Formula	Space group	Case	Theory	Remark	Result	experiment
Au$_2$HgSiS$_3$Te	Cm, no. 8	-	DFT-LDA	-	calculated smallest direct gap 0.222 eV	-
Cd3HgTe4	R3m	-	HSE	-	calculated smallest direct gap 0.905 eV	Cd0.75Hg0.25Te (alloy, F-43m): optical gap = 1.03 eV (film, electrodeposited, annealed at 300 C, optical absorption)
Y$_3$AlN$_4$	R3m, no. 160	-	HSE	-	calculated smallest direct gap 3.168 eV	-
GaAlB$_2$P$_4$	Amm2, no. 38	-2% biaxial strain in the (001) plane	r²SCAN	-	calculated smallest direct gap 1.022 eV	-
Zn$_4$SSe$_2$Te	P3m1, no. 156	-	CAM-B3LYP	-	calculated smallest direct gap 3.931 eV	-
thorianite (ThO$_2$)	-	at 6 GPa	DD-RSH-CAM	-	calculated smallest direct gap 7.514 eV	ThO2 (fluorite (cubic), Fm-3m) at ambient pressure: band gap = 5.4 eV (single crystal, spectroscopic ellipsometry)
ullmannite-type IrBiTe	-	-	GGA-PBEsol	-	calculated smallest direct gap 0.831 eV	-
Ga$_5$P$_4$Sb	Cm, no. 8	-	GGA-PBEsol	-	calculated smallest direct gap 0.796 eV	-
tetradymite-type Sb$_2$SeTe$_2$	R$\bar{3}$m, no. 166	-	sX-LDA	doubtful: the gap is so narrow that the bands may be crossed or inverted	calculated smallest direct gap 0.035 eV	band gap = 0.34 eV (296 K, optical transmission)
BiSeO	I4/mmm, no. 139	at 4 GPa	N12-SX	-	calculated smallest direct gap 1.442 eV	-
ZnN$_6$	P2$_1$/c, no. 14	-0.75% uniaxial strain along [010]	DD-r²SCANH	-	calculated smallest direct gap 7.008 eV	-
Ga5AlP6	P3m1	-	SG4	-	calculated smallest direct gap 1.665 eV	-
In2Ga2S3Se	R3m	+2% biaxial strain in the (0001) plane	rev-vdW-DF2	-	calculated smallest direct gap 0.440 eV	-
Y$_2$Sc$_3$In$_2$N$_7$	R3m, no. 160	-3% biaxial strain in the (0001) plane	r²SCAN	-	calculated smallest direct gap 1.362 eV	-
CsKWO$_2$F$_4$	Cm, no. 8	+3% biaxial strain in the (001) plane, other dimensions held	rev-vdW-DF2	-	calculated smallest direct gap 2.818 eV	-
orthorhombic PbF$_2$	-	-	RS-DDH	-	calculated smallest direct gap 6.710 eV	PbF2 (cubic, Fm-3m): band gap = 5.0 eV
Ca$_6$ZrS$_8$	Fm$\bar{3}$m, no. 225	-	DD-RSH-CAM	-	calculated smallest direct gap 3.848 eV	-
tilasite (CaMgAsO$_4$F)	-	at 12 GPa	r²SCAN+D3(BJ)-ATM	-	calculated smallest direct gap 5.661 eV	-
Cd5S3Se2	I-4m2	-	MVS	-	calculated smallest direct gap 1.948 eV	-
Be$_2$PbZnTe$_4$	P3m1, no. 156	on the lattice of Be2HgZnTe4	PBEsol+U	-	calculated smallest direct gap 1.039 eV	-
CdHg$_3$Te$_4$	R3m, no. 160	at 1 GPa	HSE	-	calculated smallest direct gap 0.270 eV	-
InAl$_4$SbAs$_4$	Imm2, no. 44	+1% biaxial strain in the (001) plane	r²SCAN	-	calculated smallest direct gap 1.333 eV	-
Zr$_2$SiGeO$_8$	I$\bar{4}$m2, no. 119	+2% biaxial strain in the (110) plane, other dimensions held	r²SCANh	-	calculated smallest direct gap 6.134 eV	-
Ag$_4$TeS$_7$	P1, no. 1	+3.6% biaxial strain in the (001) plane, other dimensions held	DD-RSH-CAM	-	calculated smallest direct gap 2.912 eV	-
GeBi2Se4	R3m	-	HISS+SOC	doubtful: the gap is so narrow that the bands may be crossed or inverted	calculated smallest direct gap 0.295 eV	-
LaBiO$_2$Cl$_2$	P4mm, no. 99	-	HSE	-	calculated smallest direct gap 3.885 eV	-
Mg2Cd2S3Se	P3m1	-	WC	-	calculated smallest direct gap 1.300 eV	-
MgCdZn2Te4	P-4m2	-	HSE	-	calculated smallest direct gap 2.096 eV	-
Cu$_2$In$_2$STe$_3$	C2, no. 5	-	vdW-DF-cx	doubtful: the gap is so narrow that the bands may be crossed or inverted	calculated smallest direct gap 0.095 eV	-
In$_2$Ga$_2$AlAs$_5$	I$\bar{4}$m2, no. 119	+1.6% biaxial strain in the (001) plane, other dimensions held	HSE	-	calculated smallest direct gap 0.864 eV; energy relative to the unstrained cell 5.793 meV/atom; mean in-plane stress, positive in tension 2.236 GPa	-
RbClF2	R-3m	on the lattice of KClF2	HSE	-	calculated smallest direct gap 5.506 eV	-
InGaY2N4	R3m	+1.2% uniaxial strain along [11-20]	HSE	-	calculated smallest direct gap 1.675 eV	-